Computed values

In experiments on ZrP (Fm-3m), the density is 5.43 g/cm³ (α, X-ray). GGA-PBE predicts that ZrP (Fm-3m) has a ρ_calc of 5.49 g/cc, a cohesive energy of 6.22 eV/atom and a total density of states (TDOS) at EF of 0.47 per eV per atom.
r²SCAN gives the CaLa2PtGe2 (010) surface (Cmcm) a surface energy σ of 0.62 J m-2.
r2SCAN+rVV10 predicts that the CsPbOF (001) surface (P4/nmm) has a semilocal ionization energy of 4.77 eV and an electron affinity (semilocal DFT) of 1.96 eV.
r²SCAN gives Ba2PtBi (Fm-3m) a formation enthalpy of -0.74 eV/atom.
r²SCAN predicts that RbIrGe (Cmcm) has a formation enthalpy of -0.34 eV/atom.
r²SCAN predicts that Si host + 2 Al + 1 As − 1 Si (q = +2, config. 171426) has an E − E_initial of -1.45 eV.
r²SCAN predicts that Nb3Os (P4/mmm) has a magnetic moment of 0.00 Bohr magnetons per atom.
r²SCAN gives CuGa2 (Fm-3m) a ρ_calc of 7.09 g/cc, a cohesive energy of 3.29 eV/atom and a total density of states (TDOS) at EF of 0.29 per eV per atom.
GGA-PBE predicts that the AcO (100) surface (Fm-3m) has an electron work function of 2.58 eV.
r2SCAN+rVV10 predicts that the LaBSe3 (100) surface (Pna2_1) has a surface energy σ of 0.48 J m-2.
r²SCAN predicts that Ca2BiI (Fd-3m) has a calculated E_gap of 1.41 eV.
In the lab, Sr2MnO4 (I4/mmm) shows a volume of 12.80 Å³/atom (diffraction). r2SCAN+U gives Sr2MnO4 (I4/mmm) a volume of 12.8 Å3/atom.
r²SCAN predicts that Lu2Co2I (P-6m2) (remark: the magnetic order is undecided) has a magnetic moment of 0.58 Bohr magnetons per atom.
r²SCAN predicts that LiLu2Pd (Fm-3m) has a magnetic moment of 0.00 Bohr magnetons per atom.
r²SCAN predicts that Ac2SbTe (R-3m) has a calculated E_gap of 0.00 eV.
r2SCAN+rVV10 predicts that GaGeSe (P-3m1) has a formation enthalpy of -0.44 eV/atom.
PBEsol gives InSe: monolayer InSe with 1 Au and 2 O added, and 1 Se removed, structure f363b7 an E − E_initial of -3.27 eV.
r2SCAN+rVV10 predicts that the NiTi2Te4 (001) surface (C2/m) (different surface termination) has a surface energy σ of 0.45 J m-2.
GGA-PBE predicts that the +1% strained Si surface made up of bridged F-Si-O-Si-F dimers has a destabilization energy from strain and crowding of -0.10 eV per dimer and an ionization energy EI of 6.30 eV.
GGA-PBE predicts that the (110) surface of BaCu2 (Fd-3m) (another cut) (remark: perhaps lowered by a distortion) has a surface energy σ of 0.34 J m-2.
r2SCAN+rVV10 gives Ba2Pt2SiI2 (I4/mmm) a formation enthalpy of -1.30 eV/atom.
r²SCAN predicts that HgTiTe2 (P6_3/mmc) has a calculated E_gap of 0.00 eV.
Measurements on LiAl (δ, cubic, Fd-3m) find a density of 1.725 g/cm³. r2SCAN+rVV10 predicts that LiAl (Pm-3m) has a ρ_calc of 1.85 g/cc, a cohesive energy of 2.76 eV/atom and a total density of states (TDOS) at EF of 0.224 per eV per atom.
HSE06, with the vacuum from r2SCAN gives the ThNF (0001) surface (R-3m) a HSE06 depth of the valence band maximum below the vacuum level of 4.73 eV and a depth of the HSE06 conduction band minimum below the vacuum level of 1.46 eV.